Computed values

ZrTa2MoSi8 (C222) was studied in PET-OMAD-S (machine-learned potential), where its bulk modulus B equals 166 GPa.
In experiments on Rh (Fm-3m), the bulk modulus is 264 GPa (fcc, ultrasound). fcc Rh was studied in PBEsol, where its bulk modulus B equals 296 GPa.